Formula; Space group; System; Method; Remark; Average volume per atom [A^3/atom]; experimental value
monoclinic Eu2Pd2Ag; #15; -; HSE; -; 24.2; -
tetragonal HfSiC2; #115; -; GGA-PBEsol; -; 12.9; -
orthorhombic AuCuPdSn; #40; -; GGA-PBEsol; -; 16.0; -
LiRhNiGa; F-43m; -; GGA-PBEsol; -; 12.0; -
tetragonal AuInTeSe; #99; -; SevenNet-0 (machine-learned potential); -; 26.1; -
monoclinic Y4In2O; #11; (001) in-plane biaxial strain of +1%; GGA-PBEsol; -; 25.7; -
rock-salt SnTe; Fm-3m; -0.8% uniaxial strain along [001]; HSE; -; 31.8; unstrained SnTe (Fm-3m): volume 31.11 Å³/atom (diffraction)
orthorhombic CH3SiNO; #62; (001) in-plane biaxial strain of +2%; CHGNet 0.3.0+D3(BJ) (machine-learned potential); doubtful: it relaxed to a cell whose proportions differ from the given one's by over 8%; 13.6; -
orthorhombic Ta6W5Nb; #71; (001) in-plane biaxial strain of -1%; r²SCAN; -; 16.8; -
ZrSeTe; P21/m; -; rev-vdW-DF2; -; 27.9; -
monoclinic In2Ga2BAs5; #5; -; r²SCAN; -; 22.9; -
6H-SiC; P63mc; -; LDA; -; 10.2; volume 10.36 Å³/atom (6-layer polytype, diffraction)
monoclinic PbGe3Te4; #8; -; r²SCAN; -; 30.2; -
C12H8AgN5O3; C2; at 4.5 GPa; HSE06+D3(BJ); -; 9.1; C12H8AgN5O3 (C2) at ambient pressure: volume 11.46 Å³/atom (293 K, diffraction)
tetragonal TaNbZn4Tl2; #123; (110) in-plane biaxial strain of -1%; GGA-PBEsol; -; 16.5; -
trigonal Eu2In6Cd; #164; -; r²SCAN; -; 26.8; -